PBE0 gives In3P2As (P3m1) a calculated E_g^dir of 1.836 eV. PBEsol gives GeTiO4 (P-3m1) (+1.5% uniaxial strain along [11-20]) a calculated E_g^dir of 2.983 eV. PBE0 gives 2H-elemental silicon (-0.5% uniaxial strain along [1-100]) a calculated E_g^dir of 2.497 eV. As measured, unstrained Si (Fd-3m) has a smallest direct gap of 3.4 eV (298 K, at Γ). HSE06@PBE predicts that Ge2BiSbS5 (Cm) (-1.5% uniaxial strain along [001], other dimensions held) has a calculated E_g^dir of 0.715 eV. rSCAN gives Sn2CO2 (I-4m2) (at 3 GPa) a calculated E_g^dir of 0.757 eV. HSE06 predicts that MgHgSeTe (R3m) has a calculated E_g^dir of 1.034 eV. rev-vdW-DF2 predicts that alpha-germanium(II) sulfide (+1% biaxial strain in the (100) plane) has a calculated E_g^dir of 1.316 eV. As measured, unstrained GeS (Pnma) has a smallest direct gap of 1.6 eV (single crystal, room-temperature absorption). r²SCAN gives ordered In0.625Al0.375N (C2/m) (-0.5% biaxial strain in the (010) plane) a calculated E_g^dir of 1.921 eV.